Calculated properties

Experimentally, AlWO4 (C2/m) has a volume of 9.78 Å³/atom (diffraction). DFT (PBEsol) predicts that orthorhombic AlWO4 (Cmmm) has a volume per atom of 9.9 A^3/atom.
Experiment gives MnS (F-43m) at ambient pressure a volume of 21.95 Å³/atom (diffraction). MACE-MPA-0 (machine-learned potential) gives tetragonal manganous sulfide (P42/mnm) (at 7.5 GPa) a volume per atom of 16.0 A^3/atom.
MACE-MPA-0 (machine-learned potential) predicts that orthorhombic CuRu5W2 (Amm2) has a volume per atom of 14.2 A^3/atom.
HSE06 hybrid DFT gives tetragonal Ga2AuRuLa (P4/nmm) a volume per atom of 20.0 A^3/atom.
DFT (PBEsol) gives tetragonal NiPdPt2Co2 (P4mm) ((001)-plane biaxial strain: +1.5%) a volume per atom of 13.0 A^3/atom.
DFT-LDA gives hexagonal Bi2NiV6 (P-62m) a volume per atom of 15.4 A^3/atom.
MACE-MPA-0 (machine-learned potential) predicts that tetragonal CaGeAs2 (I-42d) has a volume per atom of 26.2 A^3/atom.
DFT (PBEsol) gives rhombohedral Pb5Al6 (R-3c) a volume per atom of 26.4 A^3/atom.
DFT-LDA gives tetragonal BiCu2In2Sb (P-4m2) a volume per atom of 21.8 A^3/atom.
MEAM (force field) predicts that rhombohedral NiCoFeMn (R3m) ((0001)-plane biaxial strain: +1.5%) has a volume per atom of 11.7 A^3/atom.
DFT-LDA gives ScBi3Sb2Te9 (P3m1) a volume per atom of 31.4 A^3/atom.
DFT (PBEsol) gives monoclinic MoSr3Se6 (C2/m) a volume per atom of 28.4 A^3/atom.
AM05 predicts that trigonal Cu2Si3 (P-3m1) has a volume per atom of 14.1 A^3/atom.
HSE06 hybrid DFT gives monoclinic TiWSr2O6 (C2/m) a volume per atom of 12.2 A^3/atom.
r2SCAN meta-GGA gives orthorhombic NiAl2 (Pnma) a volume per atom of 13.1 A^3/atom.
HSE06 hybrid DFT predicts that ilmenite CdSnO3 (R-3) has a volume per atom of 13.0 A^3/atom.
DFT-LDA gives trigonal Pb3H4Br2 (P-3m1) a volume per atom of 19.9 A^3/atom.
PET-MAD-S 1.6 (machine-learned potential) predicts that orthorhombic TaHf2VSi4 (Pmmm) (at 12 GPa) has a volume per atom of 14.6 A^3/atom.
As measured, LiNbS2 (P63/mmc) has a volume of 15.49 Å³/atom (diffraction). r2SCAN meta-GGA gives LiNbS2 (P-6m2) a volume per atom of 16.3 A^3/atom.
OFR2 predicts that tetragonal Au2La3 (I4/mmm) has a volume per atom of 27.6 A^3/atom.
r2SCAN meta-GGA predicts that BaYAlO4 (I4mm) has a volume per atom of 13.3 A^3/atom.
optPBE-vdW gives monoclinic Pb3S2Te (C2/c) a volume per atom of 30.2 A^3/atom.
optB88-vdW gives tetragonal VBa2O4 (I4/mmm) a volume per atom of 15.1 A^3/atom.
HISS predicts that trigonal Sn2CuNi8Pd (P3m1) has a volume per atom of 12.3 A^3/atom.